crystal, space group, case, observed, method, remark, result
Cs2CdGe, P63/mmc, -, -, r²SCAN, -, calculated band gap E_g 0.00 eV
Au2CdSn7, R3m, -, -, PBEsol, -, average volume per atom 29.3 Å³/atom
CsAuS2, P4/mbm, -, -, r²SCAN, -, average volume per atom 29.6 Å³/atom
K2PdP2, Cmcm, -, volume = 26.05 Å³/atom (diffraction), r2SCAN+rVV10, -, average volume per atom 26.5 Å³/atom
MgFeSiO4, Imma, -, -, r²SCAN, -, average volume per atom 9.7 Å³/atom
CoS (cobaltous sulfide), F-43m, -, -, HSE06, -, net magnetic moment μ 0.00 μB/atom
DyNbRh6, Fm-3m, -, -, r²SCAN, -, enthalpy of formation -0.56 eV atom⁻¹
MgSiAs2 (magnesium silicon arsenide), Pna21, -, MgSiAs2 (I-42d): optical gap = 1.83 eV (at an unstated temperature), GW (G0W0@r2SCAN), -, calculated band gap E_g 2.41 eV
Mn2RhPd, Fm-3m, -, -, PBE, -, enthalpy of formation -0.17 eV atom⁻¹
LaOS, Cmce, -, -, PBE, -, elastic shear modulus 39.8 GPa; Young's modulus (Y) 103 GPa
K2CoF6, Fm-3m, -, -, r2SCAN+U, -, enthalpy of formation -2.50 eV atom⁻¹
NaMnCrF6, R-3, -, -, PBE, -, enthalpy of formation -2.59 eV atom⁻¹
BaCd2TlSb3, Imm2, -, -, r2SCAN+rVV10, -, enthalpy of formation -0.47 eV atom⁻¹
B2O3 (diboron trioxide), C2, -, "B2O3 (amorphous): density = 1812 kg/m³ (298 K); B2O3 (phase not stated): cohesive energy = 3145.7 kJ/mol (298 K, enthalpy of atomisation at 298.15 K)", r2SCAN+rVV10, -, ρ 2.35 g cm⁻³; crystal binding energy relative to isolated atoms 6.76 eV atom⁻¹
UB4 (uranium tetraboride), Pmmm, -, -, PBE, -, net magnetic moment μ 0.00 μB/atom
CrN (chromium(III) nitride), P-6m2, -, CrN (Fm-3m): formation enthalpy = -28.3 kcal/mol (298 K), r²SCAN, -, enthalpy of formation -0.53 eV atom⁻¹
KBiTi2O6, Amm2, spin polarization neglected, "K0.5Bi0.5TiO3 (alloy, tetragonal, P4mm): density = 5.77 g/cm³ (ceramic, 298 K, X-ray density, powder XRD Rietveld)", r²SCAN, -, ρ 5.92 g cm⁻³; crystal binding energy relative to isolated atoms 5.62 eV atom⁻¹
RbFePdF6, R-3m, -, -, r2SCAN+U, -, ρ 4.33 g cm⁻³; energy relative to the most stable decomposition products 32 meV atom⁻¹
CuAuSn2, P-3m1, -, -, r²SCAN, -, net magnetic moment μ 0.00 μB/atom
Mn5ZrSi8O24, C222, -, -, r2SCAN+U+rVV10, the magnetic order is undecided, site magnetic moment (max.) 4.34 μ_B; net magnetization 0.00 T; energy by which FM order is favored over the best competing order -1 meV per magnetic atom
CsMnCrTe2, I-4m2, -, -, HSE06, -, calculated band gap E_g 1.48 eV
CsCoCl4, I41/a, -, -, r2SCAN+U+rVV10, -, average volume per atom 32.6 Å³/atom
U4Be2C3, R-3m, -, -, r²SCAN, the magnetic order is undecided, site magnetic moment (max.) 0.38 μ_B; net magnetization 0.15 T; magnitude of the spin polarization at the Fermi level 2 %; energy by which FM order is favored over the best competing order 0.1 meV per magnetic atom
NaCdCl3, R-3m, -, -, HSE06, -, calculated band gap E_g 4.27 eV